Simulation summary

orthorhombic copper germanium selenide in Imm2, No. 44 by DFT-r2SCAN -> atomic volume 21.6 A^3/atom; vs experimental value: Cu2GeSe3 (Cc): volume 21.48 Å³/atom (293 K, diffraction)